Q: What does HISS give for Cs2K2BeAs2 (R-3m, rhombohedral)?
A: The conduction-band effective mass is 0.29 m0.

Q: What does rMGGAC give for MoWTe4 (P-6m2, hexagonal) (1 + 1 superlattice)?
A: The computed E_gap is 0.9 eV.

Q: What does WC give for Na2ZnSiS2Se2 (Fmm2, orthorhombic) (-1.2% biaxial strain in the (010) plane)?
A: The computed lowest direct band-gap energy E_dir is 1.411 eV.

Task: estimate the SevenNet-0 (machine-learned potential) result for HfSn2PtS8 (C2/m, monoclinic).
Answer: minimum optical phonon frequency ω_min at the Γ point (imaginary modes negative) 46.96 1/cm

Task: estimate the r2SCAN result for BaSbO3 (C2/m) (remark: doubtful).
Answer: hole effective mass mh* harmonically averaged over directions 0.659 m0

Task: estimate the r2SCAN result for Ti3NbSi2 (Cmmm, orthorhombic).
Answer: λe-ph 0.476 and 300 K electron mean free path 3.087 nm

Task: estimate the optPBE-vdW result for Li2AuCu3 (P4/mmm, tetragonal).
Answer: density of electronic states g(E) within roughly 0.2 eV on either side of the Fermi level 0.295 states/eV per atom

Q: What does PET-OMat-S (machine-learned potential) give for Pd3IrGeSi3 (R3, rhombohedral)?
A: The VRH shear modulus G is 18.35 GPa, the Young's modulus (Voigt–Reuss–Hill average) is 52.82 GPa, the C11 is 193.9 GPa, the C12 is 121.5 GPa, the C13 is 120.0 GPa and the C33 is 190.4 GPa.

Q: What does r2SCAN give for antifluorite lithia?
A: The minimum optical phonon frequency ω_min at the Γ point (imaginary modes negative) is 459.3 1/cm.

Q: What does PBEsol give for K4GaI5 (I4, tetragonal)?
A: The low-frequency dielectric constant is 9.

Task: estimate the PBEsol result for InAl3AsP3 (Amm2, orthorhombic) (remark: without LO-TO splitting).
Answer: top zone-centre optical mode 414 1/cm

Task: estimate the LDA result for CsSnFBr2 (P21/m, monoclinic).
Answer: average volume per atom 28 Å^3/atom

Task: estimate the PBEsol+DMFT result for Pd2Al (I4/mmm).
Answer: largest long-lived d-shell local moment in the paramagnetic state 0.015 Bohr magnetons, largest instantaneous d-shell magnetic moment 0.665 Bohr magnetons and mass enhancement m*/m 1.018

In the lab, unstrained MgTe (P63mc) shows a volume of 33.00 Å³/atom (diffraction).
Q: What does WC give for wurtzite magnesium telluride (-0.75% biaxial strain in the (0001) plane)?
A: The average volume per atom is 33 Å^3/atom.

Task: estimate the mBJ result for LiSrP (P63/mmc, hexagonal) (on the lattice of LiSrAs).
Answer: computed E_gap 2.0 eV

Q: What does r2SCAN give for Sc2In2YN5 (R3m)?
A: The ρ is 6.350 g/cm3, the mean NN distance is 2.300 Å, the unit cell dimension a is 3.305 Å, the unit cell dimension c is 39.68 Å and the mean distance between the yttrium site and the 6 closest atoms is 2.376 Å.